Computed values

Compound  Symmetry  System  Method  Volume [Å³ per atom]  measured
fluorite-type CoSi2  Fm-3m  at 15 GPa  DFT (r2SCAN)  12  CoSi2 (Fm-3m) at ambient pressure: volume 12.87 Å³/atom (diffraction)
rhombohedral Cd2SSe  #160  (0001) in-plane biaxial strain of +0.5%  Stillinger-Weber (force field)  26  -